Calculated properties

defect chalcopyrite ZnGa2S4 by vdW-DF-cx → lattice parameter a 5.264 Å, c-axis length 10.352 Å; vs expt.: a = 5.274, c = 10.44 Å (defect chalcopyrite, 298 K, structure assignment uncertain)
Br1 In1 [Cmcm, #63] by PBEsol → formation energy -0.62 eV atom⁻¹; vs expt.: formation enthalpy = -175.3 kJ/mol (298 K)
2H-MoSe2 by BEEF-vdW → modulus of elasticity in shear (isotropic) 20.3 GPa, Young's modulus of a randomly oriented polycrystal 49.4 GPa, ν_iso 0.214, elastic constant C11 152 GPa, elastic constant C12 35.3 GPa, elastic constant C13 3.1 GPa; vs expt.: C11 = 191 GPa (single crystal, micro-Brillouin light scattering), C12 = 49 GPa (single crystal, micro-Brillouin light scattering)
livingstonite HgSb4S8, cell and ions relaxed in r2SCAN+rVV10 by PBE0 → calculated smallest direct band-gap energy Eg,dir 2.48 eV
Fe1 Ga3 [P4_2/mnm, #136], single point on the r2SCAN geometry by DD-RSH-CAM with spin-orbit coupling → calculated smallest direct band-gap energy Eg,dir 0.76 eV
Ag1 Cs2 F4 [Cmce, #64] by PBE0 → spin magnetic moment of Ag 0.61 Bohr magnetons
CaSiN2 [Pbca] by r²SCAN → cohesive energy 5.52 eV atom⁻¹
Zr2InC MAX phase by revTPSS → bulk elastic modulus 128 GPa; vs expt.: bulk modulus = 127 GPa (211 MAX phase, hexagonal, powder, high-pressure XRD in DAC)